A15 V3Al, neutral v_{V}, 32-atom supercell, V-rich conditions; PBE; defect formation energy: 2.10 eV
ordered W0.25Mo0.75N (P-3m1, No. 164); revTPSS; density of states within about 0.4 eV of the Fermi level: 0.400 states/eV per atom
NbPS (Immm, No. 71), neutral V_{P}, 30-atom supercell, referenced to the pure elements; PBE; defect formation energy: 1.37 eV
ordered Ga0.6Al0.4As0.6P0.4 (Cm, No. 8); PBE+D3(BJ); energy of formation: -0.39 eV/atom
beta-RuP4; PBE; lattice constant a: 4.741 Å; lattice constant b: 7.196 Å; lattice constant c: 7.575 Å; vs measured: a = 4.713 Å (diffraction, on the paper's own axes)
Ta (Im-3m), (111) surface, 4.7 Å film; LDA (remark: doubtful: it includes the strain energy of another functional's geometry); surface energy: 3.08 J/m2; vs measured: Ta (Im-3m): mean surface energy 2.5 J/m² (at the melting point)
rock-salt SrO (Fm-3m), (110) surface, 9.0 Å film; PBE (remark: doubtful: it includes the strain energy of another functional's geometry); surface energy: 1.18 J/m2
In2GaAl3Sb6 (C2, No. 5); PET-OMat-S+D3(BJ) (machine-learned potential); shear modulus (Hill average): 24.10 GPa; Young's modulus (Hill average): 61.83 GPa; highest zone-centre vibration of the computed cell: 314.0 cm⁻¹; energy of mixing from GaAlSb2 and InAlSb2 in the P-4m2 structure: 1.385 meV/atom; Poisson's ratio (Hill average): 0.283; Vickers hardness (empirical estimate): 3.639 GPa
TiS(11-20) slab (P-6m2, No. 187), 9.6 Å thick; PBE (remark: doubtful: it includes the strain energy of another functional's geometry); surface energy: 1.74 J/m2
Bi, (0001) surface slab, t ≈ 8 Å, outermost Bi atoms replaced with Sn; PBEsol; work function: 4.32 eV
ordered TaAs0.5P0.5, (010) surface slab, t_film ≈ 8 Å, surface ∥ parent {100}_tet; LDA; work function: 4.94 eV
WAlBi (I4mm); AM05; density of states within about 0.4 eV of the Fermi level: 0.362 states/eV per atom
Pb3CdTe4 (C2/m); r2SCAN; calculated band gap: 0.50 eV
ordered ZrGe0.5Si1.5N4 (R3m, No. 160); PBEsol; volume: 10.4 Å³/atom
D022 VAl3, Si_{Al} (site 1 of 2), 1-in-27 replacement; r2SCAN; substitution energy: 0.36 eV
NbV (Pm-3m, No. 221); PBE; density: 7.541 g/cm³; mean distance to the nearest neighbour: 2.740 Å; mean distance from V to its 8 nearest neighbours: 2.740 Å; mean distance from Nb to its 8 nearest neighbours: 2.740 Å
KMo2AgC2 (P-6m2, No. 187), neutral V_{Ag}, supercell of 24 atoms; PBE; density of states within about 0.4 eV of the Fermi level: 0.624 states/eV per atom
ordered PbSe0.5Te0.5(001) slab (P-1, No. 2), 21.8 Å thick; PBEsol; surface energy: 0.39 J/m2
CoPtNi(010) slab (Imm2, No. 44), 5.4 Å thick; PBEsol; surface energy: 2.64 J/m2
TiSe2, isolated sheet; PBEsol; lattice constant a: 3.462 Å; height between the outermost atoms: 3.109 Å
InAlO3 (R32, No. 155), neutral In_{Al}, supercell of 40 atoms; PBE; mean outward shift of the defect site's first shell of neighbours: 0.168 Å; largest shift of a host atom: 0.231 Å
ordered GeS0.25Te0.25Se0.5 (Pm, No. 6); rev-vdW-DF2; bulk modulus: 28 GPa
beta-Sn (I41/amd); PBE; lattice constant a: 5.931 Å; lattice constant c: 3.228 Å; vs measured: a = 5.83, c = 3.18 Å (tetragonal, 298 K)
Zr2CSe(11-20) slab (R-3m, No. 166), 3.5 Å thick; PBE (remark: doubtful: it includes the strain energy of another functional's geometry); surface energy: 1.44 J/m2